compound  symmetry  case  theory  remark  result  experiment
Nb3Al (triniobium aluminide)  P4/mmm, #123  -  DFT-PBEsol  doubtful  mean Fermi velocity 3.565 10⁵ m/s  -
Nb3Mo13  Amm2, #38  under 10 GPa pressure  DFT-r2SCAN  -  density of states within about 0.4 eV of the Fermi level 0.514 states/eV per atom  -
UPd2Al3  P6/mmm, #191  -  DFT-r2SCAN  not the ground state  energy of formation -0.73 eV per atom  -
LuBiH2O2S2  Pm, #6  in the unit cell of YLuH2O2S2  LAK  -  theoretical smallest direct gap 2.811 eV  -
ZnIrF6  R-3, #148  -  RPA@r²SCAN  -  energy of formation -1.81 eV per atom  -
Cs2UO4 (caesium uranate)  Cmmm, #65  -  SevenNet-l3i5 (machine-learned potential)  -  shear modulus (Hill average) 14.80 GPa; Young's modulus (Hill average) 37.70 GPa; Poisson's ratio (Hill average) 0.273; longitudinal speed of sound in a polycrystal 3.133 km/s; transverse speed of sound in a polycrystal 1.750 km/s; elastic Debye temperature 191.3 K  -
Ca2Li4Zn3Ga  P-4m2, #115  -  MACE-MPA-0 (machine-learned potential)  -  volume 20.7 Å³ per atom  -
ordered Ba0.5Sr0.5PbSe2  P2/m, #10  -  GLLB-SC  -  mean electron mass 0.28 electron masses  -
Hf4CdGaN2  P-6m2  -  rSCAN  -  density of states within about 0.2 eV of the Fermi level 0.326 states/eV per atom  -
HfVO4  C2/m, #12  +2.4% isotropic strain within the (001) plane  DFT-HSE06  -  longest distance from V to its first shell of neighbours 1.661 Å; strain normal to the (001) plane -1.323 %  -
KB3S5  P1, #1  -  r²SCAN-L  -  theoretical smallest direct gap 2.794 eV  -
TaIrSi  Pnma  -  DFT-HSE06  -  volume 14.6 Å³ per atom  volume 14.64 Å³/atom (diffraction)
Tl2PdO2  Immm, #71  -  MACE-MPA-0 (machine-learned potential)  without LO-TO splitting  top optical phonon 376 cm⁻¹  -
Rb3Cs3Cd6AsP5  P31m, #157  ε_[1-100] = -0.75%, uniaxial  DFT-PBEsol  -  volume 30.7 Å³ per atom  -
MoWSi2C4  P3m1  -  DFT-PBEsol  -  density of states within about 0.2 eV of the Fermi level 0.440 states/eV per atom  -
BiGe6As  R3m, #160  -  r²SCAN+rVV10  doubtful: it includes the strain energy of another functional's geometry  energy of formation 0.37 eV per atom  -
VSCl  C2/m, #12  ε_[010] = -0.8%, uniaxial  r²SCAN+D3(BJ)  -  energy relative to the unstrained cell 0.728 meV/atom; uniaxial stress, positive in tension -1.323 GPa  -
RbSc5Te4Se4  Cm, #8  +3.6% (001) biaxial strain, out-of-plane dimension fixed  DFT-r2SCAN  -  mean distance to the nearest neighbour 2.857 Å; shortest distance from Rb to its first shell of neighbours 3.782 Å; longest distance from Rb to its first shell of neighbours 4.615 Å  -
LiZnSeH  R-3m, #166  -  PBEsol0  -  theoretical smallest direct gap 3.973 eV  -
Sr2RhPt3Si4  P-4m2, #115  -  PBEsol+DMFT  -  largest lasting moment of a d shell in the paramagnet 0.130 μB; largest instantaneous moment of a d shell 1.155 μB; mass enhancement of the quasiparticles 1.052  -
In4GaP5  R-3m  -  MACE-MPA-0 (machine-learned potential)  -  bulk modulus 83 GPa  -
PtCoGeSi  P4mm, #99  -  r²SCAN+SOC  -  density of states within about 0.2 eV of the Fermi level 0.594 states/eV per atom  -
MnCu4Sn  R3m  -  DFT-PBEsol  -  theoretical band gap 0.00 eV  -
Ta3Si5C8  P3m1, #156  -  DFT-PBEsol  -  volume 11.7 Å³ per atom  -